DFT results

Formula  Space group  Case  experiment  Functional  Remark  Average volume per atom [Å^3/atom]
D022 tantalum trialuminide  No. 139  -  volume 15.75 Å³/atom (293 K, diffraction)  LDA  -  15.2
defect chalcopyrite mercury gallium selenide  -  under uniaxial strain of +1.5% in the [001] direction  -  PBEsol  -  25.4
CdPb₃SeTe₃  No. 47  under uniaxial strain of -2.4% in the [010] direction  -  PBEsol  -  29.9
ordered In₀.₅Ga₀.₅As₀.₅Sb₀.₅  No. 6  -  -  PET-OMAD-S (machine-learned potential)  -  28.3
Ge4Si3C  Cm  -1.2% biaxial strain in the (001) plane  -  r²SCAN  -  18.4
NiCo₄Fe₅  No. 123  (001) in-plane biaxial strain of +1%  -  PBEsol  -  11.0
rock-salt strontium telluride  No. 225  -  -  PET-OMat-S (machine-learned potential)  -  38.0
MnO2  P42nm  +1% uniaxial strain along [110]  unstrained MnO2 (P42/mnm): volume 9.30 Å³/atom (diffraction)  r²SCAN  -  9.2
BiSb₃Te₆  No. 160  -  -  PBE+D3(BJ)  -  32.0
CoPt₃GeSi₃  No. 6  at 16 gigapascals  -  PBEsol  -  13.4
Sn₇C  No. 215  (001) in-plane biaxial strain of -4.5%  -  PET-OMat-S (machine-learned potential)  -  29.9
AlZn  No. 166  (0001) in-plane biaxial strain of +3%  -  LAK  -  16.2
RuPbPAs  No. 156  -  -  LDA  -  22.6
iridium dioxide (IrO₂)  No. 136  (001) in-plane biaxial strain of -0.75%  unstrained IrO2 (P42/mnm): volume 10.68 Å³/atom (diffraction)  vdW-DF-C09  -  10.5
ordered IrNiSi₀.₅Ge₁.₅  No. 6  (001) in-plane biaxial strain of +1%  -  PBEsol  -  14.1
WVO₄  No. 65  at 5 gigapascals  -  LDA  doubtful  9.9
HfZnO₃  No. 161  -  -  PBEsol  -  11.5
anatase titania  -  -  volume 11.37 Å³/atom (298 K, diffraction)  LDA+U  -  11.4
K4BeAs2  R-3m  -  volume 34.33 Å³/atom (diffraction)  PET-MAD-S 1.6+D3(BJ) (machine-learned potential)  -  33.0
CdZnS2  P-4m2  -  -  PBE+D4  -  22.4
AgGaTe2  R3m  -  AgGaTe2 (I-42d): volume 29.51 Å³/atom (diffraction)  rev-vdW-DF2  -  25.3
MoIrO₅  No. 38  -  -  SevenNet-0 (machine-learned potential)  -  13.7
FeNiLi₂O₄  No. 119  -  -  PBE  -  8.5
PtFeLaGe₂  No. 119  -  -  PBE  -  19.1